Computed values

SiN2 in Pa-3, -1.2% biaxial strain in the (001) plane | optB86b-vdW (remark: doubtful) | orientationally averaged effective hole mass (harmonic average): 0.725 m_0
C7H8N4S in P21, no. 4 | PET-MAD-S 1.6+D3(BJ) (machine-learned potential) | volume: 10.0 Å³ per atom [measured: volume = 10.49 Å³/atom (296 K, diffraction)]
SrCoInO6 in P-31c, no. 163 | r2SCAN-L (remark: doubtful: it includes the strain energy of another functional's geometry) | formation energy: -1.34 eV/atom
pyrochlore-type La2Zr2O7, +2.4% biaxial strain in the (111) plane | HSE06 hybrid DFT (remark: doubtful) | orientationally averaged effective hole mass (harmonic average): 0.847 m_0
ScWCo in Imma | DFT (PBEsol) | formation energy: -0.14 eV/atom
Cs2Na2HfS4 in C222, no. 21 | r2SCAN meta-GGA | average electron effective mass: 0.53 m_0
BaAg2As2 in I4/mmm, no. 139, +1.6% uniaxial strain along [001], other dimensions held | optB88-vdW | average DOS within approximately ±0.2 eV of the Fermi level: 0.410 states/eV per atom | strain energy: 1.500 meV atom⁻¹ | uniaxial stress (tension positive): 1.283 GPa
CaWO4 in I41/a | evGW0@r2SCAN | calculated minimum direct band gap: 6.634 eV
C6F8O4 in P-1, no. 2, -1.5% uniaxial strain along [100] | r2SCAN+D3(BJ) | volume: 11.8 Å³ per atom
Ni3AgCu2In2 in R3m, no. 160 | r2SCAN+rVV10 | average DOS within approximately ±0.2 eV of the Fermi level: 0.543 states/eV per atom
beta-Y2NCl3 in C2/m, +2.4% uniaxial strain along [010], other dimensions held | DFT (PBEsol) | calculated E_gap: 2.00 eV
Ni5S in P-1, no. 2, on the lattice of Pd5S | WC (remark: doubtful: the cells may differ in a second way, such as a distortion that only some of them made, so their differences needn't come from the stated change) | magnetic moment: 0.36 μB/atom
Sr2MoCdO6 in Fm-3m, on the lattice of Sr2UCdO6 | DFT (PBEsol) (remark: doubtful) | orientationally averaged effective hole mass (harmonic average): 1.677 m_0
Lu6Al2O in Fm-3m | DFT (PBEsol) | calculated E_gap: 0.00 eV
Fe13Ge3 in Pm-3m, -1.5% uniaxial strain along [110] | DFT (PBEsol) | magnetic moment: 1.53 μB/atom
LaPt4CuGa2 in C2/m, no. 12, +0.75% biaxial strain in the (001) plane | DFT (PBEsol) (remark: doubtful: it relaxed to a cell whose proportions differ from the given one's by over 8%) | average DOS within approximately ±0.2 eV of the Fermi level: 0.438 states/eV per atom | strain energy: 1.532 meV atom⁻¹ | ⟨σ∥⟩ (tension positive): 2.056 GPa